With DFT (PBE), we obtain for B20 cobalt monosilicide a heat of formation of -0.6 eV/atom. Experimentally, it has a formation enthalpy of -100 kJ/mol, or -0.52 eV/atom (298 K).

With PBE+D3, we obtain for ordered CsPbCl1.5Br1.5 in P-4m2 a calculated band-gap energy of 2.0 eV. Measurements on CsPbCl1.5Br1.5 (alloy, Pnma) find a band gap of 2.6 eV (diffuse reflectance).

With DFT (PBEsol), we obtain for an ultrathin sheet of MgB2H8 an ionization potential (IP) of 8.5 eV.

Calculations on gallium nitride with rSCAN yield a calculated band-gap energy of 2.3 eV. In the lab, it shows a band gap of 3.39 eV (2H, direct).

Calculations on GeHfO4 in P21 with DFT-LDA yield a calculated band-gap energy of 4.4 eV.

With RPBE, we obtain for LaYCr2O6 in R3 (at a pressure of 7.5 GPa) a calculated minimum direct band gap of 1.622 eV.

Calculations on LiCdH2 in P4/mmm (at a pressure of 10 GPa) with r2SCAN meta-GGA yield an atomic volume of 10 A^3/atom.

With DFT (PBEsol), we obtain for LaMnZn2 in P4/mmm (spin polarisation off) a lattice constant a of 3.147 Å, a c lattice constant of 6.953 Å, a volumetric mass density of 7.829 g/cm3 and a mean NN distance of 2.657 Å.

Calculations on GaAl2As3 in I-4m2 with PBEsol+D3(BJ) (remark: without LO-TO splitting) yield a highest phonon wavenumber at q = 0 (without LO–TO splitting) of 394 cm^-1.

With DFT (PBEsol), we obtain for Fe3Co4Ni5 in P2/m (+4.5% [001]/[010] shear strain) a total magnetic moment per atom of 1.4 Bohr magnetons per atom.

With EAM (force field), we obtain for CoAlNi2 in R3m (remark: doubtful: it relaxed to a cell whose proportions differ from the given one's by over 8%) a C44 of 35.89 GPa, a Poisson's ratio (Voigt–Reuss–Hill average) of 0.328, a polycrystalline longitudinal sound velocity of 5.046 km s⁻¹, a v_t (polycrystal) of 2.551 km s⁻¹ and a Debye temperature from elastic constants of 370.9 K.

Calculations on Ag2CuSn in Pm with DFT (PBE) yield an atomic volume of 18 A^3/atom.

With PBEsol+D3, we obtain for Ca2ZnO2Cl2 in I4/mmm a frequency of the lowest Γ-point optical mode (negative values denote imaginary frequencies) of 109.0 cm^-1.

With DFT (PBE), we obtain for rock-salt lanthanum monosulfide in Fm-3m (remark: without LO-TO splitting) a highest phonon wavenumber at q = 0 (without LO–TO splitting) of 253 cm^-1.

With DFT (PBE), we obtain for BTO in Amm2 an atomic volume of 13 A^3/atom. Experiment gives BaTiO3 (Amm2) a volume of 12.85 Å³/atom (diffraction).

Calculations on eitelite Na2MgC2O6 (at a pressure of 2.5 GPa) with DFT (PBE) (remark: without LO-TO splitting) yield a highest phonon wavenumber at q = 0 (without LO–TO splitting) of 1420 cm^-1.